MgAg$_{2}$SiSe$_{4}$ (No. 82) by r2SCAN+rVV10 -> V/N 24.8 Å³ per atom
Li$_{2}$AuIn (No. 216) by HISS -> V/N 17.0 Å³ per atom; vs experiment: volume 16.90 Å³/atom (diffraction)
Zr$_{3}$N$_{2}$S (No. 194) by MACE-MPA-0 (machine-learned potential) -> V/N 14.1 Å³ per atom
FrLiHgS$_{2}$ (No. 119) by DFT-PBEsol -> V/N 25.5 Å³ per atom
Sb$_{4}$Se$_{4}$TeS (No. 10), -1.5% biaxial strain in the (001) plane by rev-vdW-DF2 -> V/N 27.8 Å³ per atom
CSe$_{2}$ (carbon diselenide) (No. 64), at 4.5 GPa by HSE06+D3 -> V/N 22.4 Å³ per atom
IrCuAl3 (I4mm) by MACE-MPA-0 (machine-learned potential) -> V/N 14.3 Å³ per atom
InGaZnO4 (R3m), at 16 GPa by DFT-PBEsol -> V/N 10.8 Å³ per atom